Simulation summary

PBEsol gives hexagonal Cr1 N2 Nb1 (P-6m2) (AFM, alternating (0001) planes) a theoretical VBM–CBM gap of 0.0 eV.
r2SCAN+rVV10 predicts that a sheet of LiAlBr4 (on the lattice of LiAlCl4) has a theoretical VBM–CBM gap of 3.4 eV.
Experimentally, In1 Te1 (I4/mcm) has a band gap of 0.4 eV (tetragonal TlSe-type, 77 K, scanning tunnelling spectroscopy). r2SCAN gives tetragonal In1 Te1 (I4/mcm) a theoretical VBM–CBM gap of 0.2 eV.
LDA gives Sn5SSe2Te2 (Imm2) a theoretical VBM–CBM gap of 0.0 eV.